DFT results

Ca₂MgH₄Bi₂O₁₀ [P-1] was studied in GGA-PBEsol, where its volume equals 12.2 Å³/atom.
When unstrained Cu3SbSe4 (I-42m) is measured, the volume is 22.59 Å³/atom (diffraction). Cu3SbSe4 [I-42m] (+2% biaxial strain in the (001) plane) was studied in PET-OMAD-S (machine-learned potential), where its volume equals 22.3 Å³/atom.